In₂Sr (space group P6/mmm, hexagonal) by PBEsol → elastic stiffness coefficient c33 34.15 GPa, elastic stiffness coefficient c44 31.36 GPa, ν_VRH 0.230, longitudinal acoustic velocity (polycrystalline average) 3.328 km s⁻¹, transverse wave speed cT in a polycrystalline solid 1.971 km s⁻¹, θD^el 212.0 K
Ni₃ScSi₂ (space group P6/mmm, hexagonal) by MACE-MPA-0 (machine-learned potential) → volume per atom 13.2 Å³ per atom
FeCo3 (space group Pmmn) by PBEsol (remark: doubtful: the run may have ended in a false, metastable or unconverged electronic or spin state) → net magnetization 0.96 μB/atom
AlFe₂B₂ (space group Cmmm, orthorhombic), [100] axis strained uniaxially by +3.6% by MS-PBEl → net magnetization 0.57 μB/atom; vs measured: unstrained AlFe2B2 (Cmmm): saturation moment per atom = 0.48 μB (2 K, saturation magnetisation)